{"formula": "C3 Pb4 Si1", "sg": "P3m1", "case": "at 6 GPa", "xc": "r²SCAN+rVV10", "density of states within about 0.2 eV of the Fermi energy [states/eV per atom]": 0.269}
{"formula": "δ′-Ti2N", "xc": "GFN1-xTB (tight binding)", "volume per atom [Å³ per atom]": 12, "experiment": "volume 12.58 Å³/atom (diffraction)"}